Formula  Space group  Case  Theory  Volume [Å3/atom]  measured
Ta5Nb3  #123  -  r2SCAN  18.1  -
cubic perovskite TlNiF3  -  -  HSE06  14.0  -
HfFePtSi2  #119  -  LDA  14.1  -
La4RhAu2In  #166  -  r2SCAN  26.7  -
Nb4Ni3PtSi8  #121  -  PET-OMat-S (machine-learned potential)  14.4  -
TiW5Ge2  #115  at a pressure of 12 GPa  r2SCAN  14.6  -
CaTi2In4  #139  -  OFR2  21.7  -
carbon dioxide-III  -  -  r²SCAN+D3(BJ)  13.6  CO2 (Pa-3): volume = 14.82 Å³/atom (150 K, diffraction)